Simulation summary

Q: What does revPBE+D3 give for empressite (AgTe)?
A: The formation energy is 0.00 eV per atom.

Q: What does AM05 give for rock-salt EuSe (space group Fm-3m)?
A: The bulk modulus is 49 GPa.
In the lab, it shows a bulk modulus of 48 GPa (cubic).

Q: What does rVV10 give for thenardite-type Ag2SO4?
A: The formation energy is -0.91 eV per atom.
When Ag2SO4 (Fddd) is measured, the formation enthalpy is -170.5 kcal/mol (II, 298 K).

Q: What does r2SCAN0 give for cubic Laves phase ScCo2 (remark: in its own antiferromagnetic order)?
A: The net magnetic moment is 0.00 μB per atom.

Q: What does BLYP give for Mn2O3 (space group Pbca)?
A: The lattice constant a is 9.596 Å, the lattice constant b is 9.616 Å and the lattice constant c is 9.491 Å.
Experiment gives it a = 9.405, b = 9.423, c = 9.416 Å (diffraction, on the paper's own axes).

Task: estimate the SCAN result for orthorhombic GeSe.
Answer: formation energy -0.18 eV per atom
When it is measured, the formation enthalpy is -50.3 kJ/mol (298.15 K, fluorine combustion calorimetry).

Q: What does HSE06+D3 give for B1 TiC?
A: The bulk modulus is 296 GPa.
Experimentally, it has a bulk modulus of 240 GPa.

Task: estimate the DFT (PBE) result for Sr(N3)2 (space group Fddd).
Answer: static dielectric constant 6.9
Experimentally, it has a static permittivity of 8.3.